Computed values

Compound & Symmetry & Case & experiment & Theory & Result \\
\hline
cubic Ta₂MoHg & Fm3̄m & at 8 GPa & - & LDA & calculated Eg 0.00 eV \\
LaMn3Si2 & P6/mmm & spins alternating (0001) planes & - & WC & calculated Eg 0.00 eV \\
hexagonal Zr₂TiC & P6₃/mmc & +1.6% biaxial strain in the (0001) plane & - & PBEsol & DOS within ~0.2 eV of EF 0.633 states/eV per atom; E_strain 7.755 meV atom⁻¹; direction-averaged in-plane stress σip (positive for tension) 4.622 GPa \\
trigonal WMoS₂Se₂ & P3m1 & +1.2% biaxial strain in the (0001) plane & - & GFN1-xTB (tight binding) & cell volume per atom 18.7 Å^3/atom \\
Y2TaNbO8 & P2 & -1.5% uniaxial strain along [010] & - & RPBE & calculated smallest direct gap 3.761 eV \\
hexagonal TiMnRh₆ & P6₃/mmc & - & - & PBE & maximum local spin moment 2.930 Bohr magnetons \\
rhombohedral CuAuO₂ & R3̄m & - & - & PBE & mass per unit volume 8.250 g/cc; average nearest-neighbor distance 1.917 Å; a 3.530 Å; c-axis length 16.36 Å; average distance from the Au site to its 6 nearest neighbors 2.235 Å \\
rhombohedral AuTlO₂ & R3̄m & - & - & PBE & cell volume per atom 15.0 Å^3/atom \\
orthorhombic Sn₂BiTaO₆ & Pmm2 & - & - & rVV10 & calculated Eg 1.50 eV \\
trigonal Cd₄Mg₂SeS₅ & P3m1 & - & - & MACE-MPA-0+D3(BJ) (machine-learned potential) & elastic constant C44 10.73 GPa; ν_VRH 0.390; polycrystalline longitudinal elastic wave velocity vl 4.223 km s⁻¹; shear sound speed (polycrystalline) 1.794 km s⁻¹; θD^el 206.9 K \\
tetragonal Fe₂CoNi & P4mm & - & - & MACE-MPA-0 (machine-learned potential) & elastic constant C44 96.61 GPa; ν_VRH 0.347; polycrystalline longitudinal elastic wave velocity vl 5.148 km s⁻¹; shear sound speed (polycrystalline) 2.493 km s⁻¹; θD^el 369.3 K \\
triclinic SnSeS & P1 & +0.5% biaxial strain in the (001) plane & - & r2SCAN+D3(BJ) & direction-averaged hole mass mh (harmonic mean) 0.592 m_e \\
Al4Te2SeS & P3m1 & - & - & r2SCAN+D3(BJ)-ATM+SOC & enthalpy of formation -0.62 eV atom⁻¹ \\
ilmenite-type zinc metastannate & R3̄ & - & band gap 3.7 eV (powder, optical absorption) & mBJ & calculated smallest direct gap 3.372 eV \\
orthorhombic YScAlN₃ & Imm2 & - & - & PET-OMat-S+D3(BJ) (machine-learned potential) & enthalpy of formation -1.62 eV atom⁻¹ \\
tetragonal cadmium(II) oxide (CdO) & P4₂/mnm & - & CdO (Fm-3m): volume 12.94 Å³/atom (diffraction) & CHGNet 0.3.0 (machine-learned potential) & cell volume per atom 17.7 Å^3/atom \\